As measured, Mo2CoS4 (C2/m) has a = 13.091, b = 3.277, c = 5.897 Å (diffraction, on the paper's own axes). With PBE, we obtain for Mo2CoS4 (C2/m) (under biaxial strain of -1.5% in the (010) plane) a lattice constant a of 12.20 Å, a lattice parameter b of 3.233 Å, a lattice parameter c of 5.832 Å, a mass per unit volume of 6.025 g/cc, an avg. NN distance rNN of 2.315 Å and a shortest Mo–neighbor distance in the first coordination shell of 2.363 Å.
With PBE, we obtain for Fe2Co3 (I4/mmm) a magnetic moment of 2.1 Bohr magnetons per atom.
Calculations on Si4C3Ge (P-4m2) with LDA yield a formation energy of 0.1 eV per atom.
With rev-vdW-DF2, we obtain for HfNb3S8 (P2/m) an average DOS within approximately ±0.4 eV of the Fermi level of 0.454 states/eV per atom.
Calculations on AgRu (P-6m2) with r2SCAN+rVV10 yield a calculated electronic band gap of 0.0 eV.
In experiments on unstrained VAs (Pnma), the band gap is 0 eV (metallic, no gap). With PBE, we obtain for MnP-type VAs (Pnma) (+3% biaxial strain in the (010) plane) a calculated electronic band gap of 0.0 eV.
With r2SCAN, we obtain for Ga3V3N8 (P-6) (+1.6% [11-20] uniaxial strain) a strain energy of 1.333 meV atom⁻¹ and a longitudinal stress in uniaxial tension (+) or compression (−) of 2.106 GPa.
As measured, unstrained In0.5Ga0.5Sb (alloy, F-43m) has a band gap of 0.34 eV. Calculations on CuAu-ordered In0.5Ga0.5Sb ([100], [001] shear strain component = +5.4%) with PBE+D3 yield a calculated electronic band gap of 0.0 eV.
With PET-OMat-S (machine-learned potential), we obtain for Ni2AuIn3 (Cmmm) (remark: without LO-TO splitting) a top zone-centre optical mode of 211 1/cm.
With r2SCAN, we obtain for a sheet of Tl2Se an in-plane ⟨Y2D⟩ of 11.67 N/m.
Calculations on Sc3RuC4 (Immm) with PBE yield a formation energy of -0.5 eV per atom.
In experiments on Ag3AsS3 (R3c), the smallest direct gap is 2.17 eV (optical absorption). Calculations on proustite (Ag3AsS3) with HSE06@PBE yield a calculated minimum direct band gap of 2.319 eV.